{"formula": "SnZnSe₂", "sg": "Cm", "xc": "DFT (r2SCAN)", "remark": "without LO-TO splitting", "maximum zone-center phonon frequency (no LO-TO splitting) [cm^-1]": 231}
{"formula": "CaSc₂ZrO₆", "sg": "R3̄", "xc": "DFT-PBEsol", "remark": "without LO-TO splitting", "maximum zone-center phonon frequency (no LO-TO splitting) [cm^-1]": 621}
{"formula": "CH₃Cl", "sg": "Cmc2₁", "case": "under an applied pressure of 6 GPa", "xc": "optB88-vdW", "remark": "without LO-TO splitting", "maximum zone-center phonon frequency (no LO-TO splitting) [cm^-1]": 3106}
{"formula": "MgHg₄STe₄", "sg": "Imm2", "case": "-3% uniaxial strain parallel to [001]", "xc": "DFT-PBEsol", "remark": "without LO-TO splitting", "maximum zone-center phonon frequency (no LO-TO splitting) [cm^-1]": 319}
{"formula": "Hf₂SnTiO₈", "sg": "Cmm2", "xc": "DFT (r2SCAN)", "remark": "without LO-TO splitting", "maximum zone-center phonon frequency (no LO-TO splitting) [cm^-1]": 796}
{"formula": "Ge₃C", "sg": "Imm2", "xc": "hybrid DFT (HSE06)", "remark": "without LO-TO splitting", "maximum zone-center phonon frequency (no LO-TO splitting) [cm^-1]": 625}
{"formula": "Ca₃Cd₂Cu₂As₄", "sg": "P3̄m1", "xc": "DFT-PBEsol", "remark": "without LO-TO splitting", "maximum zone-center phonon frequency (no LO-TO splitting) [cm^-1]": 237}
{"formula": "MnAlF₅", "sg": "Immm", "xc": "WC", "remark": "without LO-TO splitting", "maximum zone-center phonon frequency (no LO-TO splitting) [cm^-1]": 689}
{"formula": "RuPSe", "sg": "P2₁/c", "case": "under an applied pressure of 9 GPa", "xc": "PET-MAD-S 1.6 (machine-learned potential)", "remark": "without LO-TO splitting", "maximum zone-center phonon frequency (no LO-TO splitting) [cm^-1]": 396}
{"formula": "theta-Al₂O₃", "sg": "C2/m", "case": "+2.4% uniaxial strain parallel to [100]", "xc": "DFT-PBEsol", "remark": "without LO-TO splitting", "maximum zone-center phonon frequency (no LO-TO splitting) [cm^-1]": 821, "experiment": "unstrained Al2O3 (corundum, R-3c): highest zone-centre phonon 751 cm⁻¹ (ceramic, Raman backscattering)"}
{"formula": "ZrTi₂SnS₈", "sg": "P2/m", "case": "biaxially strained by +0.75% in the (001) plane", "xc": "r2SCAN+D3(BJ)", "remark": "without LO-TO splitting", "maximum zone-center phonon frequency (no LO-TO splitting) [cm^-1]": 374}
{"formula": "CdAg5", "sg": "F-43m", "xc": "DFT-PBEsol", "remark": "without LO-TO splitting", "maximum zone-center phonon frequency (no LO-TO splitting) [cm^-1]": 278}
{"formula": "Sc₃As₂Se", "sg": "Immm", "xc": "PET-OMAD-S (machine-learned potential)", "remark": "without LO-TO splitting", "maximum zone-center phonon frequency (no LO-TO splitting) [cm^-1]": 261}
{"formula": "CaLaSi₂", "sg": "Pmc2₁", "xc": "MACE-MPA-0 (machine-learned potential)", "remark": "without LO-TO splitting", "maximum zone-center phonon frequency (no LO-TO splitting) [cm^-1]": 283}
{"formula": "TaTiMo₂P₄", "sg": "Amm2", "xc": "PET-OMat-S (machine-learned potential)", "remark": "without LO-TO splitting", "maximum zone-center phonon frequency (no LO-TO splitting) [cm^-1]": 408}
{"formula": "Mn₂B₂Si", "sg": "Cmmm", "case": "biaxially strained by -0.8% in the (001) plane", "xc": "DFT (r2SCAN)", "remark": "without LO-TO splitting", "maximum zone-center phonon frequency (no LO-TO splitting) [cm^-1]": 989}